First-principles data

1. SiSn (Fmmm, no. 69): DFT-PBEsol heat of formation 0.23 eV per atom
2. Ta-W-Mo compound TaW6Mo (P4/mmm, no. 123), zirconium dopant on a tantalum site, substitution level 1/4: hybrid DFT (HSE06) (remark: doubtful: it includes the strain energy of another functional's geometry) energy of substitution 0.84 eV
3. silver chromium manganese selenide AgCr4MnSe8 (I-4m2, no. 119), antimony dopant on a selenium site (next to 3 Cr and 1 Mn), substitution level 1/16: DFT (r2SCAN) DOS within ~0.4 eV of E_F 0.259 states/eV per atom, spin polarization ratio near the Fermi energy 55.33 %, total magnetic moment per cell 31.05 μ_B, largest single-site spin moment (m_max) 4.317 μ_B
4. Fe-Ir-Rh compound FeIr2Rh (I-4m2, no. 119): PET-OMat-S (machine-learned potential) heat of formation -0.07 eV per atom
5. W-Pt-Cu compound WPt2Cu (P4/mmm, no. 123), (110) surface, slab thickness = 7.8 Å: DFT-PBEsol work function 5.09 eV
6. calcium bismuth zirconium oxide CaBi2ZrO6 (R3, no. 146), neutral oxygen vacancy (2-fold site), 30 atoms/cell: DFT-PBEsol (remark: doubtful) computed largest gap near E_F 1.142 eV
7. calcium palladium oxide Ca2PdO3 (Immm, no. 71): MACE-MPA-0 (machine-learned potential) atomic volume 13.5 Å^3/atom
8. Sc-Rh-Ga compound Sc5Rh6Ga (Immm, no. 71): DFT-PBEsol (remark: without LO-TO splitting) maximum zone-center phonon frequency (no LO-TO splitting) 314 cm-1
9. Zn2Cd3SSe4 (R3m, no. 160): r2SCAN+D4 atomic volume 25.3 Å^3/atom
10. barium tin oxide Ba3Sn2O7 (Cmmm, no. 65), sulfur dopant on an oxygen site (site 4 of 4), substitution level 1/14: DFT (r2SCAN) lattice parameter a 4.160 Å, length of lattice vector c 4.116 Å
11. Mg-Mn-Bi compound Mg14MnBi (P-6m2, no. 187), neutral interstitial manganese, 32-atom simulation cell, with respect to the elemental phases: hybrid DFT (HSE06) (remark: doubtful: it includes the strain energy of another functional's geometry) ΔE_f 2.74 eV
12. Nb-W-Mo compound Nb4W5Mo (P4/mmm, no. 123), (101) surface, slab thickness = 12.5 Å: optPBE-vdW (remark: doubtful: it includes the strain energy of another functional's geometry) surface energy 3.46 J m⁻²
13. Ga7P6Sb (R3m, no. 160), neutral phosphorus vacancy (site 4 of 6), 42-atom simulation cell, with respect to the elemental phases: PET-OMat-S (machine-learned potential) ΔE_f 3.18 eV
14. Ta2SrBaN2O4 (Cm, no. 8): hybrid DFT (HSE06) (remark: doubtful) onset of the high-absorption region (α ≥ 10/μm) 2.877 eV, reflectivity at 589 nm 19.00 %, refractive index n (λ = 589 nm) 2.514, imaginary refractive index (589 nm) 0.259, refractive index n (λ = 193 nm) 2.266, imaginary refractive index (193 nm) 0.977
15. Ni9SiSb2 (P4/mmm), neutral Sb-on-Si antisite, 48-atom cell, from the pure elements: DFT (r2SCAN) ΔE_f 1.51 eV
16. Sn2ZrS4Se2 (C2/m, no. 12), iodine dopant on a selenium site, substitution level 1/12: r2SCAN+D3(BJ) lattice parameter a 13.96 Å, b 3.713 Å, length of lattice vector c 8.827 Å, ⟨d_NN⟩ (dopant site, 3-fold coordination) 3.033 Å, per-atom volume change ΔV/V_0 1.626 %
17. Zr-Ir-Co compound ZrIrCo4 (F-43m, no. 216), nickel dopant on a cobalt site, substitution level 1/16: DFT-PBEsol DOS within ~0.4 eV of E_F 1.282 states/eV per atom, spin polarization ratio near the Fermi energy -55.31 %, total magnetic moment per cell 22.92 μ_B, largest single-site spin moment (m_max) 1.503 μ_B
18. ZnCu2GeS2Se2 (Pmn2_1, no. 31), (110) surface, slab thickness = 10.0 Å: HSE12s computed E_g (direct) 2.287 eV; vs observed: ZnCu2GeS2Se2 (alloy, I-4): band gap 1.69 eV (film, external quantum efficiency edge)
19. Sb2SeTe2 (P-1), neutral Sb-on-Te antisite (site 1 of 3), 30-atom cell: HSE06+D3(BJ) computed largest gap near E_F 0.444 eV, computed energy separation between the highest filled and lowest empty states 0.000 eV; vs observed: undoped Sb2SeTe2 (R-3m): band gap 0.34 eV (296 K, optical transmission)
20. francium lutetium selenide FrLuSe2 (R-3m, no. 166), (11-20) surface, slab thickness = 10.3 Å: DFT-PBEsol electron affinity (EA) 2.33 eV
21. marcasite-type RuN2, carbon dopant on a nitrogen site, C doping level: 12.5%: DFT (r2SCAN) lattice parameter a 4.027 Å, b 4.850 Å, length of lattice vector c 2.786 Å, ⟨d_NN⟩ at the dopant site 1.305 Å, per-atom volume change ΔV/V_0 0.659 %
22. Pt-Sn compound Pt8Sn (I4/mmm, no. 139), (001) surface, slab thickness = 5.9 Å: hybrid DFT (HSE06) DOS within ~0.2 eV of E_F 0.599 states/eV per atom
23. Y-Mn-Au compound YMnAu4 (P4/mmm, no. 123), (110) surface, slab thickness = 5.0 Å: PBEsol+DMFT maximum long-time d-shell magnetic moment in the paramagnetic phase 4.032 μ_B, max. instantaneous d moment 4.092 μ_B
24. chromium manganese selenide CrMnSe4 (P2/m, no. 10), freestanding sheet, 2-layer: HISS DOS within ~0.2 eV of E_F 0.202 states/eV per atom, spin polarization ratio near the Fermi energy 49.10 %, largest single-site spin moment (m_max) 3.819 μ_B